trigonal GeSi5C6 (P31m, no. 157); DFT (PBEsol); theoretical smallest valence-to-conduction band gap at the same k-point 2.190 eV
Y2InN3 (P-3m1); DFT-LDA; polycrystalline shear modulus in the Voigt-Reuss-Hill approximation 101.6 GPa; Hill-averaged Young's modulus 257.2 GPa; elastic stiffness c11 348.3 GPa; elastic stiffness c12 111.9 GPa; elastic stiffness c13 100.3 GPa
cubic Li2MoO4 (lithium molybdate) (Fd-3m, no. 227); PET-OMAD-S (machine-learned potential) (remark: without LO-TO splitting); ω_max(Γ) 897 cm-1
hexagonal TiPt6Si6 (P6/mmm, no. 191), at 10 gigapascals; DFT (PBEsol) (remark: doubtful); maximum local spin moment 0.001 μB
NbWSe4 (P-6m2); rVV10; mean atomic volume 22.1 Å^3/atom
monoclinic SbBr3 (antimony tribromide) (C2/m, no. 12), -2.4% axial strain in the [100] direction; PBE+D3(BJ); mean atomic volume 33.5 Å^3/atom; vs lab value: unstrained SbBr3 (P212121): volume = 34.39 Å³/atom (diffraction)
monoclinic LiYCrO4 (P2_1/c, no. 14); PBE+U; maximum local spin moment 1.990 μB
cubic PbGe (F-43m, no. 216); DFT (PBE); DOS within ~0.2 eV of EF 0.184 states/eV per atom; average electron speed at the Fermi level 7.920 10⁵ m/s
orthorhombic Ni5V2Ge5 (Cmcm, no. 63); DFT (PBE); net magnetic moment μ 0.00 Bohr magnetons per atom
InGaN2 (P3m1); GFN1-xTB (tight binding); mean atomic volume 15.0 Å^3/atom
CuPt-ordered InAlP2 (R3m); DFT-LDA; theoretical band gap Eg 1.23 eV; vs lab value: Al0.5In0.5P (alloy, F-43m): smallest direct gap = 2.69 eV (film, 5 K)
rhombohedral Co2PdNi2 (R-3m, no. 166); SevenNet-l3i5 (machine-learned potential); polycrystalline shear modulus in the Voigt-Reuss-Hill approximation 80.87 GPa; Hill-averaged Young's modulus 212.6 GPa; elastic stiffness c11 321.9 GPa; elastic stiffness c12 138.0 GPa; elastic stiffness c13 108.9 GPa; elastic stiffness c33 360.3 GPa
monoclinic ordered Hf0.25Ti0.75N (C2/m, no. 12), (100) biaxial strain, ε = -2%; PET-OMAD-S (machine-learned potential); strain energy 10.47 meV per atom; direction-averaged in-plane stress σip (positive for tension) -8.647 GPa
cubic Ba2ZrPbO6 (Fm-3m, no. 225), -3% (001) biaxial strain, out-of-plane dimension fixed; HSE06@PBE; theoretical band gap Eg 4.32 eV
rhombohedral ordered AlP0.5As0.5 (R3m, no. 160); DFT (PBEsol); hole effective mass (harmonic mean over directions) 0.281 m₀; polycrystalline shear modulus in the Voigt-Reuss-Hill approximation 42.52 GPa; Hill-averaged Young's modulus 108.2 GPa; elastic stiffness c11 144.3 GPa; elastic stiffness c12 51.23 GPa
tetragonal ordered ZnS0.5Se0.5 (P-4m2, no. 115), +3% (001) biaxial strain, out-of-plane dimension fixed; DFT (PBE) (remark: doubtful); average high-frequency dielectric constant 6.785; directionally averaged long-wavelength refractive index 2.605